formula & space group & case & theory & remark & result & experiment \\
\hline
TcN & P6$_{3}$/mmc & - & r²SCAN & - & unit-cell parameter a 2.797 Å; lattice parameter c 5.655 Å; ρ 9.699 g/cc; mean NN distance 2.146 Å & - \\
MgZn2O3 & Imm2 & - & PET-OMAD-S (machine-learned potential) & - & mean atomic volume 12 Å³/atom & - \\
Y2MnSe4 & P3m1 & at 1.5 GPa & GGA-PBEsol & - & largest atomic spin magnetic moment 4.180 μB & - \\
TiMo2Si6 & C222 & - & PW91 & - & electronic DOS in a window of about ±0.2 eV centered on the Fermi energy 0.384 states/eV per atom & - \\
LiNbO2 & P3m1 & at 2 GPa & PBE+D3(BJ) & - & mean atomic volume 10 Å³/atom & LiNbO2 (P63/mmc) at ambient pressure: volume 9.66 Å³/atom (diffraction) \\
InAl$_{2}$As$_{3}$ & P3m1 & (0001)-plane biaxial strain: -1% & PBEsol0 & - & computed minimum vertical band gap 2.210 eV & - \\
MnNi$_{2}$Co & P3m1 & - & GGA-PBEsol & doubtful & electronic DOS in a window of about ±0.2 eV centered on the Fermi energy 1.449 states/eV per atom & - \\
TiTaCo$_{6}$ & P4/mmm & ε_[100] = +3%, uniaxial & GGA-PBE & - & electronic DOS in a window of about ±0.2 eV centered on the Fermi energy 1.118 states/eV per atom & - \\